DFT results

PET-OMat-S (machine-learned potential) gives tetragonal ordered Sc0.5Al0.5N (I4_1/amd) (-4.5% equibiaxial strain in (110)) an energy relative to the unstrained cell of 72.86 meV/atom and a mean in-plane stress, positive in tension of -27.39 GPa. r2SCAN+D3(BJ) predicts that monoclinic Sn3S4Se2 (C2/m) (-4.5% [010] uniaxial strain) has a volume of 24 Å³ per atom. MACE-MPA-0 (machine-learned potential) gives tetragonal IrGe (P4/nmm) (remark: without LO-TO splitting) a top optical phonon of 196 cm⁻¹. DFT-r2SCAN gives monoclinic HgPb2I4 (C2/m) a lowest optical phonon at the zone centre (negative if imaginary) of 15.59 cm⁻¹. r2SCAN+rVV10 gives orthorhombic FePSe (Pmn2_1) a theoretical band gap of 0.0 eV. MACE-MPA-0 (machine-learned potential) predicts that NbRuRhCu (Pmmm) (remark: without LO-TO splitting) has a top optical phonon of 229 cm⁻¹. DFT-r2SCAN gives Ruddlesden-Popper Ba2ZrO4 (I4/mmm) (-4.5% biaxial strain in the (001) plane) a lowest optical phonon at the zone centre (negative if imaginary) of 96.10 cm⁻¹, a mean electronic relative permittivity of 4.200, a long-wavelength refractive index (mean over directions) of 2.049 and a birefringence (extraordinary less ordinary index) of -0.011. DFT-PBEsol predicts that α-RuP4 has a density of 4.922 g/cm³, a mean distance to the nearest neighbour of 2.212 Å, a lattice constant a of 4.663 Å, a lattice constant b of 4.658 Å, a lattice constant c of 7.084 Å and a β of the conventional cell of 99.43 °. When it is measured, the density is 4.86 g/cm³ (r (CdP4 type), 298 K, X-ray density). DFT-r2SCAN gives tetragonal MgLa3Y2 (P4/mmm) (remark: doubtful: it relaxed to a cell whose proportions differ from the given one's by over 8%) a lowest optical phonon at the zone centre (negative if imaginary) of 47.69 cm⁻¹. DFT-HSE06 gives tetragonal Tl3BiSe4 (I4/mmm) a theoretical band gap of 0.0 eV. PET-OMat-S (machine-learned potential) gives trigonal Ge3N4 (P31c) a volume of 13 Å³ per atom. vdW-DF3-opt1 predicts that NiAs-type TiAs (P63/mmc) (at 2 GPa) has a volume of 17 Å³ per atom. DFT-r2SCAN predicts that orthorhombic LiMg2Ir3Ni3Ga3 (Imm2) has a density of 10.86 g/cm³, a mean distance to the nearest neighbour of 2.534 Å, a lattice constant a of 4.186 Å, a lattice constant b of 12.55 Å, a lattice constant c of 5.925 Å and a mean distance from Mg to its 8 nearest neighbours of 2.584 Å. PET-OMat-S (machine-learned potential) predicts that orthorhombic SnPb3S3Se (Pmmm) has an energy of formation of -0.5 eV per atom. SevenNet-l3i5 (machine-learned potential) gives tetragonal PtS (P4_2/m) a volume of 18 Å³ per atom. Experimentally, PtS (P42/mmc) has a volume of 18.36 Å³/atom (diffraction). PET-OMAD-S+D3(BJ) (machine-learned potential) predicts that monoclinic BiSbS2Te (P2/m) has an energy of formation of -0.3 eV per atom. DFT-PBEsol gives KTaO3 (Pm-3m) a mean electronic relative permittivity of 5.457, a long-wavelength refractive index (mean over directions) of 2.336 and a birefringence (extraordinary less ordinary index) of 0.000. In the lab, it shows an electronic permittivity of 4.3 (single crystal, infrared reflectivity) and a refractive index of 2.152 (single crystal, refractive index at 1539 nm). DFT-PBEsol predicts that tetragonal Sr2Zn (I4/mcm) has a density of states within about 0.2 eV of the Fermi level of 1.047 states/eV per atom, a shear modulus (Hill average) of 8.63 GPa, a Young's modulus (Hill average) of 22.67 GPa, an elastic constant C11 of 33.52 GPa, an elastic constant C12 of 15.42 GPa and an elastic constant C13 of 12.34 GPa. r2SCAN+D3(BJ) gives rhombohedral ScBi3Se6 (R3m) a hole mass (harmonic mean over directions) of 0.490 m_e. HSE03 gives orthorhombic NbZr3CN3 (Pmm2) (remark: doubtful: the k-mesh, or the interpolation on it, may be too coarse) a density of states within about 0.2 eV of the Fermi level of 0.265 states/eV per atom. DFT-HSE06 gives tetragonal ordered Cd0.25Zn0.75O (P-4m2) (remark: without LO-TO splitting) a top optical phonon of 548 cm⁻¹. DFT-HSE06 predicts that monoclinic Ag2PbTiS2Se2 (C2) (constrained to the Ag2PbSnS2Se2 lattice) has a theoretical smallest direct gap of 1.759 eV. r2SCAN+SOC gives HfNbV2C4 (Pmm2) an energy of formation of -0.7 eV per atom. DFT-r2SCAN predicts that triclinic Ba2Al3GaO8 (P1) has a mean electronic relative permittivity of 2.944 and a long-wavelength refractive index (mean over directions) of 1.716.